rSCAN run on silicon, (111) face, 9.4 Å film, hydrogen-capped (remark: doubtful: it includes the strain energy of another functional's geometry) finished: surface formation energy with respect to the bulk and H2 molecules = 0.098 J/m2
PBE run on TaWMo (space group I4mm), (110) surface, 6.7 Å film finished: density of states N(E) averaged over approximately EF ± 0.2 eV = 0.974 states/eV per atom
HSE06 run on TiZrSr2O6 (space group Fm-3m) finished: theoretical bandgap = 3.9 eV
LDA run on ordered Mg0.2Zn0.8O (space group R3m), neutral Zn vacancy (site 2 of 4), 30-atom cell, from the pure elements (remark: doubtful: it includes the strain energy of another functional's geometry) finished: formation energy = 6.5 eV
PBE run on nickel(III) oxide (space group R-3c), (0001) face, 8.8 Å film finished: γ_surf = 0.7 J/m2
PBE+D4 run on In2TeSe (space group R3m), sheet, 1 layer finished: E_form = -0.3 eV/atom
LDA run on AlMg3 (space group P63/mmc) finished: V/N = 20 Å3/atom
LDA run on lithium vanadium oxyfluoride (space group C2/m), (100) face, 8.8 Å film finished: theoretical bandgap = 0.0 eV
PBE run on PtW (space group Pmma) finished: length of lattice vector a = 4.513 Å, unit-cell parameter b = 2.760 Å, lattice parameter c = 4.987 Å, density = 20.26 g cm⁻³, mean nearest-neighbor separation = 2.760 Å, shortest nearest-neighbor distance = 2.760 Å
PBE run on NiCu3 (space group Pm-3m) finished: density of states N(E) averaged over approximately EF ± 0.4 eV = 0.542 states/eV per atom
LDA run on Ti (space group P6/mmm), V substituting for Ti (11-fold site), 1 in 36 finished: ΔE_sub = 0.4 eV
PBE+D3(BJ) run on WVS4 (space group Amm2), neutral V-on-W antisite, under -3% of biaxial strain in the (10-10) plane, 24-atom cell finished: density of states N(E) averaged over approximately EF ± 0.4 eV = 0.427 states/eV per atom, spin polarisation in the vicinity of the Fermi level = -13.60 %, total spin magnetic moment of the cell = 2.675 Bohr magnetons, largest local spin magnetic moment μ_spin = 0.542 Bohr magnetons
r²SCAN+rVV10+SOC run on PtSnS4 (space group P2/m), two-dimensional crystal, 3 layers finished: IP = 6.2 eV
MACE-MPA-0+D3(BJ) (machine-learned potential) run on Sr2K5P3 (space group I4/mmm) finished: K0 = 25 GPa
r²SCAN+rVV10 run on Li6SbBi (space group R-3m), Ge substituting for Bi, under -0.5% of biaxial strain in the (0001) plane ({111} on the underlying cubic axes), 1 in 4 (remark: doubtful: it includes the strain energy of another functional's geometry) finished: ΔE_sub = 1.2 eV
r2SCAN run on Al9Nb2Ta (space group Immm), (001) face, 5.7 Å film finished: mean nearest-neighbor separation = 2.698 Å, vertical distance between the film's topmost and bottommost nuclei = 3.840 Å, shortest nearest-neighbor distance = 2.682 Å
PBEsol run on B2 CoHf (space group Pm-3m), (110) face, 6.6 Å film (remark: not the ground state) finished: theoretical bandgap = 0.0 eV
WC run on CoFe3 (space group P4/mmm) finished: density of states N(E) averaged over approximately EF ± 0.4 eV = 0.659 states/eV per atom, spin polarisation in the vicinity of the Fermi level = 1.79 %, largest local spin magnetic moment μ_spin = 2.583 Bohr magnetons
PBE run on Sn3GeHf2N8 (space group Pm) finished: electron effective mass m* = 0.22 m_e
PBEsol run on VTiSi2 (space group Cmmm), (010) face, 8.4 Å film finished: mean nearest-neighbor separation = 2.511 Å, vertical distance between the film's topmost and bottommost nuclei = 6.473 Å, shortest nearest-neighbor distance = 2.487 Å
r²SCAN+rVV10 run on W3MoSe4TeS3 (space group Pm) (remark: doubtful: it includes the strain energy of another functional's geometry) finished: E_form = -0.7 eV/atom
SCAN run on Si2N2O (space group Cmc21) finished: electron effective mass m* = 0.46 m_e
PBE run on Ge4Si (space group C2/m), (100) surface, 17.4 Å film, hydrogen-capped finished: slab thickness between the outermost non-H nuclei = 16.21 Å, minimum pair distance r_min (H atoms omitted) = 2.419 Å
PBEsol run on SnCaLi (space group P-6m2), substitutional Cd on the Li site (3-fold site), 1 in 12 finished: ΔE_sub = -0.2 eV
PBE0@PBE run on hexagonal WO3 (space group P6/mmm) finished: theoretical bandgap = 2.8 eV [lab value: WO3 (hexagonal, P6/mmm): band gap 2.74 eV (nanostructure, UV-vis diffuse reflectance)]
AM05 run on In4Cu2Ag2Pd3Ni5 (space group Cm) (remark: doubtful: it includes the strain energy of another functional's geometry) finished: E_form = -0.1 eV/atom
PBEsol run on Zr2CN (space group P4/mmm), neutral Zr vacancy (next to 2 C and 4 N), 32-atom cell, from the pure elements finished: formation energy = 5.6 eV
SCAN run on L10 ZnPd (space group P4/mmm), neutral Zn antisite on the Pd site, 32-atom cell finished: density of states N(E) averaged over approximately EF ± 0.4 eV = 0.274 states/eV per atom
PBE run on Ag2GaAlO4 (space group P-3m1), Sc substituting for Al, 1 in 4 finished: ΔE_sub = -1.0 eV
SevenNet-l3i5 (machine-learned potential) run on YCo3NiB (space group P6/mmm) finished: V/N = 12 Å3/atom
PBE run on AlNi2Ti (space group Fm-3m), neutral Al antisite on the Ni site, 32-atom cell finished: density of states N(E) averaged over approximately EF ± 0.4 eV = 0.740 states/eV per atom
PBEsol run on W2NbTaAs8 (space group Cm) finished: density of states N(E) averaged over approximately EF ± 0.4 eV = 0.336 states/eV per atom